{"compound": "LiTaO₂", "space_group": "P6₃/mmc", "method": "r²SCAN+rVV10", "volume [Å³ per atom]": 10}
{"compound": "BaSr₈Mo₃O₁₈", "space_group": "P1", "method": "r²SCAN", "shear modulus [GPa]": 42, "Young's modulus [GPa]": 112}
{"compound": "Cd4Be3Si3O12Te", "space_group": "P-43n", "method": "r²SCAN", "bulk modulus [GPa]": 121}
{"compound": "Nb₃VO₆(SO₄)₄", "space_group": "P1̄", "method": "r²SCAN+rVV10", "volume [Å³ per atom]": 15}
{"compound": "Ta₄TlTe₂", "space_group": "I4/mmm", "method": "r²SCAN", "energy of formation [eV per atom]": -0.2}
{"compound": "ordered K₀.₅Na₀.₅GaTi₂O₆", "space_group": "C2/c", "method": "r²SCAN+rVV10", "theoretical band gap [eV]": 3.6}
{"compound": "Cu2CdGaO4", "space_group": "I-42m", "system": "face: (0 0 1)", "method": "r²SCAN, with faces that a learned potential relaxed and DFT didn't", "formation energy of a 5 nm particle, from slabs that a learned potential relaxed and DFT didn't [eV per atom]": -1.075}
{"compound": "NaSi4As5", "space_group": "P21/m", "method": "r²SCAN+rVV10, with faces that a learned potential relaxed and DFT didn't", "formation energy of a 5 nm particle, from slabs that a learned potential relaxed and DFT didn't [eV per atom]": -0.062}
{"compound": "enstatite (magnesium metasilicate)", "system": "chlorine interstitial defect (Clᵢ)", "method": "the study of a defect (r²SCAN, against HSE06's band edges)", "defect's formation energy in mid-gap, under the growth that favours it [eV]": 4.97, "mid-gap cost of interstitial Cl from its element [eV]": 3.77}
{"compound": "CsTa2S4", "space_group": "Pmmn", "method": "r²SCAN", "energy of formation [eV per atom]": -1.4}
{"compound": "CaY2HfTe6", "space_group": "C2/m", "method": "r²SCAN+rVV10", "energy of formation [eV per atom]": -1.5}
{"compound": "Ce₇O₁₂", "space_group": "R3̄", "method": "r²SCAN", "volume [Å³ per atom]": 16, "lab value": "volume = 15.64 Å³/atom (diffraction)"}
{"compound": "ordered V₂W₀.₅Mo₁.₅O₁₁", "space_group": "P1", "method": "r²SCAN", "density [g/cm³]": 3.97, "energy above competing phases [meV/atom]": 29, "cohesive energy [eV/atom]": 5.80}
{"compound": "ordered MoTe₁.₅S₀.₅", "space_group": "P6̄m2", "method": "r²SCAN+rVV10", "net moment [μB per atom]": 0.0}
{"compound": "LiGdCu₈Mg₂Si₄Te₄Se₁₂", "space_group": "Pm", "method": "r²SCAN", "theoretical band gap [eV]": 1.1}
{"compound": "MgIn2Se2S2", "space_group": "R-3m", "method": "DD-r²SCANH with spin-orbit coupling", "excess of the least direct gap over the band gap by DD-r2SCANH [eV]": 0.00}
{"compound": "In₂BiTe (101̄4) surface", "space_group": "R3̄m", "method": "r²SCAN+rVV10", "surface energy [J/m²]": 0.4}
{"compound": "Ac3GeTe2I", "space_group": "I4122", "method": "r²SCAN+rVV10", "density [g/cm³]": 6.50, "energy above competing phases [meV/atom]": 111, "cohesive energy [eV/atom]": 4.68}
{"compound": "CuHf₃N₃Se₂", "space_group": "R3̄m", "method": "HSE", "theoretical least direct gap [eV]": 2.02}
{"compound": "LiSc₃Zn₄", "space_group": "Im3̄m", "method": "r²SCAN", "density [g/cm³]": 4.69, "energy above competing phases [meV/atom]": 15, "cohesive energy [eV/atom]": 2.79, "states at Fermi level [per eV per atom]": 0.36}
{"compound": "NaCrF₆", "space_group": "P4₂/mcm", "method": "r²SCAN+U+rVV10", "volume [Å³ per atom]": 12}
{"compound": "GaZr₄Si₂Te₄", "space_group": "P2/m", "system": "spin-paired calculation", "method": "r²SCAN", "density [g/cm³]": 5.81, "cohesive energy [eV/atom]": 4.82, "states at Fermi level [per eV per atom]": 0.309}
{"compound": "VO(AsO4)", "space_group": "Cc", "method": "derived from HSE06, and from the study of self-trapping (r²SCAN+rVV10, with the carrier's self-interaction removed), with any spin-orbit correction", "theoretical band gap, with any spin-orbit shift, less the depth of the self-trapped electron's level [eV]": 2.54}
{"compound": "Cd₂Ga₃As₃Se₂", "space_group": "Imm2", "method": "r²SCAN+rVV10", "energy of formation [eV per atom]": -0.5}
{"compound": "gadolinium hafnate (Gd₂Hf₂O₇)", "space_group": "Pmm2", "method": "r²SCAN", "energy of formation [eV per atom]": -3.8}
{"compound": "Zr₃In (001) surface", "space_group": "I4/mmm", "method": "r²SCAN", "surface energy [J/m²]": 1.6}
{"compound": "LaCo₂Ge₂", "space_group": "I4/mmm", "method": "r²SCAN", "mean surface energy of the equilibrium shape [J/m²]": 1.25, "flatness of the equilibrium shape": 1.45, "elongation of the equilibrium shape": 1, "sphericity of the equilibrium shape": 0.91, "formation energy of a 5 nm particle [eV per atom]": -0.357}
{"compound": "Ba₂MgO₂F₂", "space_group": "I4/mmm", "method": "HSE", "theoretical band gap [eV]": 4.9}
{"compound": "Ag₂CdO₄", "space_group": "I4₁/amd", "method": "HSE", "complexity factor of the electrons in HSE06": 6.4, "electron mass in HSE06, in the lightest direction [mₑ]": 0.82, "electron mass in HSE06, in the heaviest direction [mₑ]": 10.57, "least vertical distance from the electrons' band to the next, near its edge, in HSE06 [eV]": 0.00, "assured complexity factor of the electrons in HSE06": 6.4, "assured density-of-states mass of the electrons in HSE06 [mₑ]": 4.11}
{"compound": "MnCo₅Pt₄ (111̄) surface", "space_group": "C2", "method": "r²SCAN", "surface energy [J/m²]": 1.9}
{"compound": "LiV₆O₇", "space_group": "R3̄", "method": "r²SCAN", "largest atomic moment [μB]": 1.96, "magnetisation [T]": 0.00, "size of the spin polarisation at Fermi level [%]": 0.00, "lead of parallel spins over the best other order [meV per magnetic atom]": -341}
{"compound": "Ni₃Ga₂Si₄ (132) surface", "space_group": "Immm", "system": "spin-paired calculation", "method": "r²SCAN", "surface energy [J/m²]": 1.5}